{"formula": "PbZrBr6", "sg": "P312, trigonal", "case": "2D form, 3L", "xc": "SevenNet-0+D3(BJ) (machine-learned potential)", "cleavage energy [J/m2]": 0.18}
{"formula": "(001) BaPtGe surface", "sg": "P2_13, cubic", "case": "13.7 Å thick layer", "xc": "PET-OMAD-S (machine-learned potential)", "surface formation energy [J/m2]": 0.88}
{"formula": "In2Al2PSb3", "sg": "Pmm2, orthorhombic", "xc": "PBEsol", "bulk elastic modulus [GPa]": 53}
{"formula": "(110) GaP surface", "case": "7.7 Å thick layer", "experimental value": "ionisation energy 6.01 eV ((110) face)", "xc": "PBE+D3(BJ)", "ionization potential [eV]": 5.37}
{"formula": "(11-20) WC-type MoN surface", "sg": "P-6m2, hexagonal", "case": "5.7 Å thick layer", "xc": "PBEsol", "remark": "doubtful: it includes the strain energy of another functional's geometry", "surface formation energy [J/m2]": 2.20}
{"formula": "Ca2SnO4", "sg": "Pbam, orthorhombic", "experimental value": "volume 13.02 Å³/atom (diffraction)", "xc": "MACE-MPA-0 (machine-learned potential)", "mean atomic volume [Å³/atom]": 13.5}
{"formula": "ZrSi2", "sg": "Cmcm", "case": "(001) surface, 5.5 Å film", "xc": "PBE", "average nearest-neighbor distance [angstrom]": 2.543, "slab thickness d between the centres of the outermost atoms [angstrom]": 3.860, "min. internuclear distance [angstrom]": 2.372}
{"formula": "Ga4AlSb5", "sg": "Cm, monoclinic", "xc": "PET-OMAD-S (machine-learned potential)", "mean atomic volume [Å³/atom]": 28.6}